{"compound": "SnO2 (tin dioxide)", "space_group": "P-3m1, No. 164", "method": "PBE+D3(BJ)", "volume [Å³ per atom]": 14, "measured": "SnO2 (P42/mnm): volume = 11.92 Å³/atom (diffraction)"}
{"compound": "defect chalcopyrite HgGa2Se4", "space_group": "I-4", "method": "DFT (LDA)", "directionally averaged hole effective mass (harmonic mean) [m_e]": 0.194}
{"compound": "GaBNP", "space_group": "P3m1, No. 156", "system": "(0001)-plane biaxial strain: -3%", "method": "DFT-PBEsol", "directionally averaged hole effective mass (harmonic mean) [m_e]": 0.398, "Hill-averaged shear modulus G_H [GPa]": 126.7, "aggregate Young's modulus Y (VRH) [GPa]": 314.9, "second-order elastic constant C11 [GPa]": 417.7, "second-order elastic constant C12 [GPa]": 120.8}
{"compound": "GaAlP2", "space_group": "P3m1", "method": "PET-OMAD-S (machine-learned potential)", "bulk modulus B [GPa]": 80}
{"compound": "calcium carbide-I", "space_group": "I4/mmm, No. 139", "system": "[110] axis strained uniaxially by -1.5%", "method": "DFT-PBEsol", "total energy per atom referenced to zero strain [meV/atom]": 1.390, "applied uniaxial stress (σ > 0 for tension) [GPa]": -1.792}
{"compound": "4H-zinc sulfide", "system": "P63mc starting geometry", "method": "PET-OMAD-S (machine-learned potential)", "enthalpy of formation [eV atom⁻¹]": -0.8, "measured": "ZnS (sphalerite, F-43m): formation enthalpy = -206 kJ/mol (298 K)"}
{"compound": "2H-silicon carbide", "system": "-2.25% (10-10) biaxial strain, out-of-plane dimension fixed", "method": "HSE06@PBE", "theoretical band gap [eV]": 3.1, "measured": "unstrained SiC (2H, P63mc): band gap = 3.3 eV (298 K, indirect, approximate)"}
{"compound": "HfWTiC", "space_group": "P-6m2, No. 187", "method": "optB86b-vdW", "density of states N(E) averaged over approximately E_F ± 0.2 eV [states/eV per atom]": 0.971}